[r²SCAN] ZnPbP2 (space group I-42d): cell volume per atom = 23.8 A^3/atom
[r²SCAN+D3(BJ)-ATM] ordered Hf2.5Ti0.5In (space group C222): cell volume per atom = 21.0 A^3/atom
[rVV10] monoclinic silicon monoarsenide, P = 1.5 GPa: cell volume per atom = 22.3 A^3/atom
[GAM] Y2ScRh3Ni6 (space group C2/m): cell volume per atom = 15.1 A^3/atom
[r²SCAN] Ta2WTi2 (space group I4mm): cell volume per atom = 17.1 A^3/atom
[r²SCAN] PbS2 (lead disulfide) (space group Fd-3m): cell volume per atom = 26.4 A^3/atom
[GGA-PBEsol] Hf3Si2 (space group P4/mbm), ε_biax = +1% in the (001) plane: cell volume per atom = 17.7 A^3/atom
[GGA-PBEsol] NaSr2InI6 (space group R3): cell volume per atom = 43.3 A^3/atom
[GAM] ordered In0.5Ga0.5 (space group Cmcm) (remark: doubtful: it relaxed to a cell whose proportions differ from the given one's by over 8%): cell volume per atom = 23.3 A^3/atom
[LAK] CaGeO2S (space group P4mm): cell volume per atom = 15.0 A^3/atom
[SevenNet-0 (machine-learned potential)] Cu6Ag2Ge (space group Imm2): cell volume per atom = 13.8 A^3/atom
[r²SCAN+D3(BJ)-ATM] Ca2BrF3 (space group Pn-3m): cell volume per atom = 18.3 A^3/atom
[DFT-LDA] BaV2P2 (space group I4/mmm): cell volume per atom = 18.5 A^3/atom
[PET-OMAD-S (machine-learned potential)] ordered ZnIn1.5Al0.5O4 (space group R-3m): cell volume per atom = 11.9 A^3/atom
[HSE] high-temperature hexagonal barium aluminum oxide, +3% [0001] uniaxial strain: cell volume per atom = 15.2 A^3/atom; vs measured: unstrained BaAl2O4 (P6322): volume = 14.82 Å³/atom (diffraction)
[MACE-MPA-0 (machine-learned potential)] NiAuIn2 (space group P4/mmm), at 10 GPa: cell volume per atom = 16.6 A^3/atom
[SG4] V2WTi (space group Fm-3m), at 3 GPa: cell volume per atom = 14.2 A^3/atom
[r²SCAN] Ge7C3 (space group Imm2): cell volume per atom = 15.8 A^3/atom
[PET-OMAD-S (machine-learned potential)] ordered Nb2Ge0.5Si0.5N (space group P-6m2): cell volume per atom = 13.6 A^3/atom
[HSEsol+SOC] CuPd2In3 (space group P4/mmm): cell volume per atom = 16.7 A^3/atom
[GGA-PBEsol] ordered Ba0.6Sr0.2Ca0.2O (space group Cm): cell volume per atom = 18.5 A^3/atom
[HISS] Mg2W3O8 (space group P63mc) (remark: doubtful: the cells may differ in a second way, such as a distortion that only some of them made, so their differences needn't come from the stated change): cell volume per atom = 11.4 A^3/atom
[r²SCANh] Ag2TlGaSSe3 (space group P1): cell volume per atom = 25.9 A^3/atom
[GGA-PBEsol] Ba2CoAgC (space group P4/mmm), P = 3 GPa: cell volume per atom = 22.7 A^3/atom